Calculated properties

formula & space group & case & method & result & measured \\
\hline
beta-MoB & - & under uniaxial strain of +1.6% in the [010] direction & HSE06 & volume per atom 10.2 A^3/atom & unstrained MoB (I41/amd): volume = 10.23 Å³/atom (diffraction) \\
Sn3Si3C4Ge2 & P3m1 & at 4 GPa & LDA & average DOS within approximately ±0.4 eV of the Fermi level 0.143 states/eV per atom & - \\
Hf$_2$Zr$_2$N$_3$ & R3m & under uniaxial strain of +1.6% in the [0001] direction & PBEsol & volume per atom 13.3 A^3/atom & - \\
Cs2KNiF6 & Fm-3m & - & AM05+SOC & calculated bandgap energy 0.00 eV & - \\